First-principles data

According to LDA, the HfS(110) surface [#109] (t$_{film}$ = 3.6 Å) (remark: doubtful) has an E$_{vac}$ − E$_F$ of 3.2 eV.
At the r2SCAN level, TaRu2Fe [Fm-3m] shows a net magnetic moment μ of 1.2 μB per atom.
According to r2SCAN, the TiTe(010) surface [#62] (t$_{film}$ = 11.0 Å) has an E$_{vac}$ − E$_F$ of 4.1 eV.
At the r2SCAN+SOC level, the IrB(100) surface [#63] (t$_{film}$ = 10.1 Å) shows an average DOS within approximately ±0.2 eV of the Fermi level of 0.275 states/eV per atom.
According to r2SCAN, Nb$_2$CrPt$_9$ [#123] has an a of 3.962 angstrom and a length of lattice vector c of 11.84 angstrom.
According to LDA, TiAg$_3$Zn$_{12}$ [#123] has an average DOS within approximately ±0.4 eV of the Fermi level of 0.336 states/eV per atom.
At the HSE06 level, TiTaPtAl$_3$ [#38] shows an average DOS within approximately ±0.4 eV of the Fermi level of 0.327 states/eV per atom.
At the PBEsol level, the Ag$_2$HgGeS$_3$Se(010) surface [#8] (t$_{film}$ = 7.9 Å) shows a conduction band minimum below the vacuum level of 4.6 eV.
At the HSEsol level, the (110) surface of cotunnite (PbCl2) [Pnma] (7.2 Å film) shows a computed E$_g$^dir of 4.374 eV. Experiment gives PbCl2 (Pnma) a band gap of 4.86 eV (probably a direct gap, at an unstated temperature, from optical spectra, on microcrystals embedded in NaCl).
According to rVV10, a neutral gallium-site vacancy ($\mathrm{V_{Ga}}$) (site 2 of 8) in Ga$_8$Se$_3$S$_5$ [#1] (32-atom supercell, referenced to the pure elements) has a formation enthalpy of 2.1 eV.
According to r2SCAN+D3(BJ), a bromine-on-selenium substitution ($\mathrm{Br_{Se}}$) (site 1 of 4) in In$_7$GaSe$_4$S$_4$ [#1] (1 out of 8) (remark: doubtful: the moment doesn't fit the electron count, so bands are partly filled on this k-mesh) has a computed widest band gap in the vicinity of the Fermi level of 0.624 eV and a computed energy of the lowest unoccupied state relative to the highest occupied state of 0.000 eV.
At the DD-PBE0 level, BaPbOsO$_6$ [#149] shows a computed widest band gap in the vicinity of the Fermi level of 0.839 eV and a computed energy of the lowest unoccupied state relative to the highest occupied state of 0.839 eV.
At the SG4 level, SrAu2Zn2 [Cmme] shows an average DOS within approximately ±0.4 eV of the Fermi level of 0.430 states/eV per atom.
According to HSE06, a fluorine-on-oxygen substitution ($\mathrm{F_{O}}$) (next to 2 Al and 1 As) in AlAsO$_4$ [#65] (1 out of 32) has a computed widest band gap in the vicinity of the Fermi level of 2.619 eV and a computed energy of the lowest unoccupied state relative to the highest occupied state of 0.000 eV.
At the HISS level, the Nb$_4$B$_2$SnGe(11$\bar{2}$0) surface [#187] (t$_{film}$ = 4.9 Å) (remark: doubtful: it includes the strain energy of another functional's geometry) shows a surface energy per unit area of 2.7 J/m^2.
According to LDA, neutral molybdenum on the iridium site ($\mathrm{Mo_{Ir}}$) (site 2 of 2) in VMoIr$_6$ [#187] (24-atom supercell, referenced to the pure elements) (remark: doubtful: it includes the strain energy of another functional's geometry) has a formation enthalpy of 0.4 eV.
At the vdW-DF3-opt1 level, a vanadium-on-tantalum substitution in TiTaCo$_2$Al$_4$ [#99] (1 out of 4) shows an energy of substitution of 0.2 eV.
At the r2SCAN level, TaTi$_3$Mo$_2$ [#123] shows an a of 3.197 angstrom, a length of lattice vector c of 9.765 angstrom, a crystal density of 8.595 g/cm3, a mean NN distance of 2.738 angstrom and an average distance between Ti and its 8 nearest neighbours of 2.821 angstrom.
According to r2SCAN+SOC, a germanium-on-carbon substitution ($\mathrm{Ge_{C}}$) (site 1 of 3) in Zr$_6$C$_5$ [#12] (1 out of 15) (remark: doubtful: it includes the strain energy of another functional's geometry) has an energy of substitution of 2.8 eV.
According to PBEsol, KFeMo$_2$O$_8$ [#164] has a maximum atom-resolved spin moment of 3.883 μB.
At the HSE06 level, the (110) surface of HfZrCoNi [Amm2] (3.8 Å film) shows a computed VBM–CBM gap of 0.0 eV.
According to HISS, a neutral Cl vacancy in a sheet of CoAlCl6 (32-atom cell) (remark: doubtful: the cells may be in different spin or electronic states, so their differences needn't come from the stated change) has a computed widest band gap in the vicinity of the Fermi level of 1.217 eV, a computed energy of the lowest unoccupied state relative to the highest occupied state of 1.217 eV, a total magnetic moment per cell of 13 μB and a maximum atom-resolved spin moment of 3.111 μB.
At the WC level, Sc$_3$GeS$_2$ [#164] shows an average DOS within approximately ±0.4 eV of the Fermi level of 0.478 states/eV per atom.
At the r2SCAN+D3(BJ) level, the ZrBr$_2$(10$\bar{1}$1) surface [#148] (t$_{film}$ = 14.5 Å) shows a surface energy per unit area of 0.1 J/m^2.